Computed values

Task: estimate the r2SCAN+D3(BJ) result for TiSnS4 [P-6m2].
Answer: calculated Eg^dir 0.678 eV

Q: What does AM05 give for InAuS3 [Cc] (+1.5% biaxial strain parallel to (001), zero out-of-plane strain)?
A: The calculated Eg^dir is 1.440 eV.

Task: estimate the GW (G0W0@PBE) result for GeSi3O8 [C2/m].
Answer: calculated Eg^dir 6.754 eV

Task: estimate the GW (G0W0@PBE) result for wurtzite GaP [P63mc] (-1.5% biaxial strain in the (0001) plane, other dimensions held).
Answer: calculated Eg^dir 2.264 eV
When GaP (P63mc) is measured, the band gap is 2.19 eV (nanostructure, film, 10 K, photoluminescence excitation).

Q: What does HSE06@PBE give for Si2GeO6 [C222] ((001) in-plane biaxial strain of +1.6%)?
A: The calculated Eg^dir is 6.608 eV.

Q: What does HSE06 give for h-ScN [P63/mmc]?
A: The calculated Eg^dir is 2.286 eV.
When ScN (rock-salt, Fm-3m) is measured, the smallest direct gap is 2.1 eV.

Q: What does LDA give for CdCl2 [Fm-3m]?
A: The calculated Eg^dir is 2.125 eV.
Experiment gives CdCl2 (R-3m) a band gap of 6.4 eV (single crystal, near-normal-incidence reflectance).

Q: What does HSE06@PBE give for Al2PSb [P3m1] (under uniaxial strain of -3% in the [11-20] direction)?
A: The calculated Eg^dir is 0.732 eV.

Q: What does PBE give for AlB3N4 [Imm2]?
A: The calculated Eg^dir is 2.815 eV.

Q: What does GW (G0W0@PBEsol) give for AlN [F-43m] (+2.25% biaxial strain in the (111) plane)?
A: The calculated Eg^dir is 5.200 eV.
Measurements on AlN (F-43m) find a smallest direct gap of 5.93 eV (film, spectroscopic ellipsometry).

Q: What does B3LYP give for Hg4S2TeSe [P-4m2] ((110) in-plane biaxial strain of +3.6%) (remark: doubtful: the step to a band edge, which was taken from another method's bands, may not hold here)?
A: The calculated Eg^dir is 0.480 eV.

Q: What does HSE06@PBE give for wurtzite AlSb ((11-20) in-plane biaxial strain of -1.2%)?
A: The calculated Eg^dir is 1.393 eV.
When unstrained AlSb (F-43m) is measured, the smallest direct gap is 2.3 eV.

Q: What does HSE03 give for Pb3SnTi2O9 [Pmm2]?
A: The calculated Eg^dir is 2.889 eV.

Task: estimate the HSE06 result for In4GaAlAs6 [P3m1] ((0001) in-plane biaxial strain of +0.8%).
Answer: calculated Eg^dir 0.724 eV

Task: estimate the HSE06@PBE result for layered perovskite RbLaTa2O7 ((110) in-plane biaxial strain of +1%).
Answer: calculated Eg^dir 4.355 eV

Q: What does GW (G0W0@PBE) give for GeS [R3m] (remark: doubtful: the gap is so narrow that the bands may be crossed or inverted)?
A: The calculated Eg^dir is 0.144 eV.
Experimentally, GeS (Pnma) has a smallest direct gap of 1.7 eV (single crystal, 20 K, photoreflectance).

Task: estimate the LDA result for O1-NiO2.
Answer: calculated Eg^dir 0.887 eV

Q: What does PBEsol give for a nanosheet of HfZr2S6 (uniaxially strained in-plane by +3%, normal to a shortest lattice vector)?
A: The calculated Eg^dir is 1.139 eV.

Task: estimate the HSE06@PBE result for wurtzite BeTe.
Answer: calculated Eg^dir 3.561 eV
Experimentally, BeTe (zinc blende, F-43m) has a smallest direct gap of 4.1 eV (300 K, optical reflection).

Q: What does PBE+D4 give for rock-salt CsBr [Fm-3m] (-4.5% biaxial strain parallel to (001), zero out-of-plane strain)?
A: The calculated Eg^dir is 4.542 eV.
In the lab, unstrained CsBr (Pm-3m) shows a band gap of 7.3 eV.

Task: estimate the HSE06@PBE result for Sn2GeSi3N8 [C2].
Answer: calculated Eg^dir 3.161 eV

Q: What does PBE give for a nanosheet of HfO2 (in-plane strain: -1.2%, biaxial)?
A: The calculated Eg^dir is 5.133 eV.

Task: estimate the PBEsol result for CsRbSbTlCl6 [F-43m].
Answer: calculated Eg^dir 1.101 eV

Task: estimate the HSE06@PBE result for RuIn3 [P42/mnm] (under uniaxial strain of +3% in the [001] direction).
Answer: calculated Eg^dir 0.992 eV

Q: What does PBE give for K5AuSb2 [R-3m]?
A: The calculated Eg^dir is 0.954 eV.

Q: What does PBEsol give for CaMgOS [R3m]?
A: The calculated Eg^dir is 2.122 eV.

Q: What does PBE give for Hg4GeS6 [Cc] (+1.5% biaxial strain parallel to (001), zero out-of-plane strain)?
A: The calculated Eg^dir is 0.383 eV.

Q: What does HSE06@PBE give for a nanosheet of In4Se3S (in-plane strain: +2.4%, biaxial)?
A: The calculated Eg^dir is 1.900 eV.

Task: estimate the HSE06@PBE result for Mg3Be3Zn2S8 [C2/m] (under an applied pressure of 4 GPa).
Answer: calculated Eg^dir 2.368 eV

Task: estimate the PW91 result for LiBiI4 [Imma] (+0.5% biaxial strain in the (001) plane).
Answer: calculated Eg^dir 1.791 eV

Q: What does r2SCAN give for BaCaTi2O6 [Fm-3m] (+1.5% biaxial strain in the (111) plane)?
A: The calculated Eg^dir is 2.108 eV.

Task: estimate the HSE06@PBE result for KPt2S3 [R-3m].
Answer: calculated Eg^dir 2.127 eV